Computed values

PBEsol+DMFT run on VSe (vanadium monoselenide) (P6₃/mmc), +1.6% uniaxial strain along [1-100] (remark: not the ground state) finished: computed band gap = 0.6 eV
HSE06 run on PtIn₂GeO₆ (R3), +2.4% uniaxial strain along [0001] finished: volume = 12 Å³ per atom
rigid-ion Morse (force field) run on LiNbO3-type TiMnO₃, -1.6% biaxial strain in the (0001) plane finished: energy relative to the unstrained cell = 6.566 meV/atom, mean in-plane stress, positive in tension = -6.179 GPa
PBEsol run on Pt9AuSn2 (P4/mmm), +3% biaxial strain in the (001) plane, other dimensions held finished: density of states within about 0.4 eV of the Fermi level = 0.860 states/eV per atom, energy relative to the unstrained cell = 40.17 meV/atom, mean in-plane stress, positive in tension = 12.50 GPa
SevenNet-0 (machine-learned potential) run on Ga₄AlBAs₆ (P3m1), +2% biaxial strain in the (11-20) plane finished: volume = 22 Å³ per atom
r2SCAN run on Ge7SiC4 (P3m1) finished: volume = 15 Å³ per atom
r2SCAN+rVV10 run on GeO (germanium monoxide) (P4/nmm) finished: computed band gap = 2.1 eV
PBEsol run on TaSnSi₄CGe₅ (R3) finished: volume = 19 Å³ per atom
PBEsol run on Ba₃Ge₄ (Immm) finished: formation energy = -0.6 eV per atom
SG4 run on Zn₄Hg₃Se₃Te₄ (R3m), +2% biaxial strain in the (0001) plane finished: volume = 29 Å³ per atom
PBEsol run on ScAu (Pm-3m) (remark: without LO-TO splitting) finished: highest zone-center phonon = 153 cm⁻¹
HSE06 run on MgGa₂Te₄ (C2) finished: median energy of the optical transitions = 4.979 eV
HSE06 run on TiNb₂Ge (Cmcm) finished: density of states within about 0.2 eV of the Fermi level = 0.469 states/eV per atom, shear modulus (Hill average) = 40.41 GPa, Young's modulus (Hill average) = 112.5 GPa, Poisson's ratio (Hill average) = 0.392, longitudinal speed of sound in a polycrystal = 5.442 km/s, transverse speed of sound in a polycrystal = 2.292 km/s
r2SCAN run on In₂Al₁₀AsP₇Sb₄ (Cm) finished: electron effective mass = 0.25 electron masses
PBEsol run on NaScTe₂ (R-3m) finished: shear modulus (Hill average) = 21.05 GPa, Young's modulus (Hill average) = 52.72 GPa, elastic constant C11 = 72.54 GPa, elastic constant C12 = 19.94 GPa, elastic constant C13 = 21.51 GPa
HSE06 run on TiHf₂S₃Se₃ (R3) finished: electron effective mass = 0.60 electron masses
r2SCAN run on hexagonal close-packed aluminum finished: bulk modulus = 88 GPa; vs measured: Al (Fm-3m): bulk modulus = 70 GPa
MS2 run on Ga2Se2Te (I41md), +0.5% biaxial strain in the (100) plane finished: volume = 29 Å³ per atom; vs measured: unstrained Ga2Se2Te (I41md): volume = 28.26 Å³/atom (diffraction)
r2SCAN run on CuInSbSe₄ (Imma) finished: elastic Debye temperature = 224.6 K
HSEsol run on Ta₅Fe₄Cu (P4/mmm), on the lattice of Hf5Fe4Cu finished: computed band gap = 0.0 eV
AM05 run on V₄Mo₃Ru₂ (P-3m1), at 8 GPa finished: density of states within about 0.2 eV of the Fermi level = 0.677 states/eV per atom
HSE06 run on BeCu₂SiTeSe₃ (Cm) finished: computed band gap = 1.2 eV
PET-OMAD-S (machine-learned potential) run on BaYNaTe₃ (Cmcm) finished: formation energy = -1.4 eV per atom
PBEsol run on Ni₉ZnSn₂ (P4/mmm), on the lattice of Ni9ZnGa2 finished: mean distance to the nearest neighbour = 2.453 Å, mean distance from the Sn site to its 12 nearest neighbours = 2.523 Å